According to DFT (r2SCAN), BaSrBi4O12 (space group C2/m) (-1.6% biaxial strain in the (001) plane) (remark: doubtful) has a direction-averaged hole mass m$_{h}$ (harmonic mean) of 4.337 m₀.
At the DFT (PBEsol) level, Al$_{7}$CaMgSr (space group P-4m2) shows a formation energy of -0.19 eV per atom.
At the DFT (PBEsol) level, copper aluminate spinel (+1% strain applied along the [111] axis) shows a D(E) averaged from about 0.4 eV below to about 0.4 eV above E$_{F}$ of 0.485 states/eV per atom, a spin polarisation of the electronic states near the Fermi level of -69.23 %, a largest atomic spin magnetic moment of 0.634 μB, an E$_{strain}$ of 0.534 meV atom⁻¹ and a uniaxial stress σ (positive in tension) of 2.077 GPa.
At the HSE06+D3(BJ) level, C$_{2}$H$_{5}$N$_{3}$O$_{3}$ (space group Cc) (at a pressure of 4 GPa) (remark: doubtful) shows a direction-averaged hole mass m$_{h}$ (harmonic mean) of 3.721 m₀.
According to hybrid DFT (HSE06), ordered CdS$_{0.4}$Se$_{0.4}$Te$_{0.2}$ (space group P1) has an electron band mass of 0.29 m₀.
At the DFT (r2SCAN) level, RuTa$_{8}$ (space group I4/mmm) (biaxially strained by +3% in the (100) plane) shows a D(E) averaged from about 0.2 eV below to about 0.2 eV above E$_{F}$ of 0.935 states/eV per atom, an E$_{strain}$ of 27.04 meV atom⁻¹ and a direction-averaged in-plane stress σ$_{ip}$ (positive for tension) of 8.063 GPa.
According to DFT (PBEsol), molybdenum trisulphide (space group Pbcn) has a direction-averaged hole mass m$_{h}$ (harmonic mean) of 0.772 m₀.
According to PBE0, La2NiCdO6 (space group R3) (R3 order with 71% unlike pairs) (remark: doubtful: it includes the strain energy of another functional's geometry) has a relative energy taking the R-3 atomic ordering with 57% unlike-species pairs as zero of 147.6 meV atom⁻¹.
At the r2SCAN+D3(BJ) level, As$_{2}$S$_{2}$Se (space group R-3m) shows a volume per atom of 21.1 Å3/atom.
According to hybrid DFT (HSE06), Cu2 K1 Na1 P2 Rb2 (space group Pm) has a mass density of 3.215 g/cc, a mean NN distance of 2.759 Å, a unit cell dimension a of 6.112 Å, a b lattice parameter of 5.732 Å, a lattice parameter c of 6.412 Å and an angle between the a and c axes of the conventional cell of 103.9 degrees.
At the optB88-vdW level, Cr$_{3}$NPt (space group P-4m2) shows a net magnetic moment μ of 0.00 Bohr magnetons per atom.
According to DFT (LDA), BaCu$_{4}$Se$_{3}$ (space group Cmcm) (biaxially strained by +3% in the (100) plane) has a D(E) averaged from about 0.4 eV below to about 0.4 eV above E$_{F}$ of 0.099 states/eV per atom.
At the r2SCAN-L level, CaFeRhP2 (space group C2) (remark: doubtful: it includes the strain energy of another functional's geometry) shows a formation energy of -0.87 eV per atom.
According to DFT (r2SCAN), hexagonal SrNiO3 (space group P63/mmc) (at 6 GPa) has an E$_{onset}$ (α = 10 μm⁻¹) of 2.151 eV, a reflectance at 589 nm of 35.51 %, a real refractive index (589 nm) of 3.921, an optical extinction coefficient at a wavelength of 589 nm of 0.323, a real refractive index (193 nm) of 1.498 and an optical extinction coefficient at a wavelength of 193 nm of 0.862.
At the rVV10 level, C$_{12}$H$_{10}$Br$_{2}$CdN$_{2}$O$_{4}$ (space group P-1) shows a volume per atom of 11.6 Å3/atom.
At the HSE06+D3 level, C$_{36}$H$_{30}$S$_{6}$ (space group P-1) shows a computed direct band gap of 1.806 eV.
At the PBEsol+D3(BJ) level, N$_{6}$Sr (space group Fddd) shows a computed direct band gap of 3.579 eV.
Measurements on NbOCl2 (C2) find a formation enthalpy of -185 kcal/mol (298 K). At the DFT (LDA) level, NbOCl2 (space group C2/m) (remark: doubtful: it includes the strain energy of another functional's geometry) shows a formation energy of -2.21 eV per atom.
When CrPt3 (Pm-3m) is measured, the net moment is 0.63 μB/atom (from the magnetisation, on an annealed alloy). At the AM05 level, CrPt$_{3}$ (space group I4/mmm) (↑↑↓↓ spin order) shows a net magnetic moment μ of 0.00 Bohr magnetons per atom.
At the hybrid DFT (HSE06) level, AlKTe$_{2}$ (space group P4$_{2}$/m) shows a formation energy of -0.90 eV per atom.
At the PET-MAD-S 1.6+D3(BJ) (machine-learned potential) level, C$_{22}$I$_{14}$ (space group C2/m) shows a formation energy of 0.36 eV per atom.
According to PET-OMat-S (machine-learned potential), InLa$_{2}$MgNi (space group P4/mmm) ([110]–[001] shear strain: +4.5%) has an E$_{strain}$ of 3.049 meV atom⁻¹ and a shear component of the stress tensor of 0.761 GPa.
At the PET-OMat-S (machine-learned potential) level, ordered Ba$_{2}$Ir$_{2}$GaSi$_{0.5}$Ge$_{0.5}$ (space group I4mm) shows a volume per atom of 27.6 Å3/atom.
At the DFT (LDA) level, C$_{4}$H$_{4}$N$_{8}$O$_{2}$ (space group P2$_{1}$/c) (at a pressure of 1.5 GPa) shows a computed band gap E$_{g}$ of 2.07 eV.
According to mBEEF, CoCu (space group Pm-3m) (remark: doubtful: the cell isn't fully relaxed) has a D(E) averaged from about 0.2 eV below to about 0.2 eV above E$_{F}$ of 0.931 states/eV per atom, an average v$_{F}$ of 3.433 10⁵ m/s, a spin polarisation of the electronic states near the Fermi level of -68.67 % and a largest atomic spin magnetic moment of 1.839 μB.
According to DFT (LDA), F$_{5}$MgV (space group C2/c) (remark: doubtful: it includes the strain energy of another functional's geometry) has a formation energy of -3.33 eV per atom.
At the DFT (LDA) level, CoCu$_{3}$Sc$_{4}$ (space group P4/mmm) shows a softest optical mode frequency at q = 0 (negative if unstable) of 72.33 cm-1.
According to TASK, GaN$_{4}$Y$_{3}$ (space group C2/m) has a computed band gap E$_{g}$ of 1.75 eV.
According to hybrid DFT (HSE06), ordered AgInSe$_{1.25}$S$_{0.75}$ (space group P1) (biaxially strained by +2% in the (001) plane) has a computed band gap E$_{g}$ of 1.26 eV.
At the WC level, ordered SrSnSe$_{0.5}$S$_{1.5}$ (space group I4/mmm) (remark: doubtful: it includes the strain energy of another functional's geometry) shows a formation energy of -1.43 eV per atom.
According to DFT (r2SCAN), SnTi$_{6}$Zn (space group P4/mmm) (biaxially strained by -0.75% in the (001) plane) has a D(E) averaged from about 0.2 eV below to about 0.2 eV above E$_{F}$ of 1.003 states/eV per atom, an E$_{strain}$ of 1.110 meV atom⁻¹ and a direction-averaged in-plane stress σ$_{ip}$ (positive for tension) of -1.243 GPa.
According to DFT (PBEsol), BiSc$_{4}$Te$_{3}$ (space group Pmmm) has a D(E) averaged from about 0.2 eV below to about 0.2 eV above E$_{F}$ of 0.650 states/eV per atom.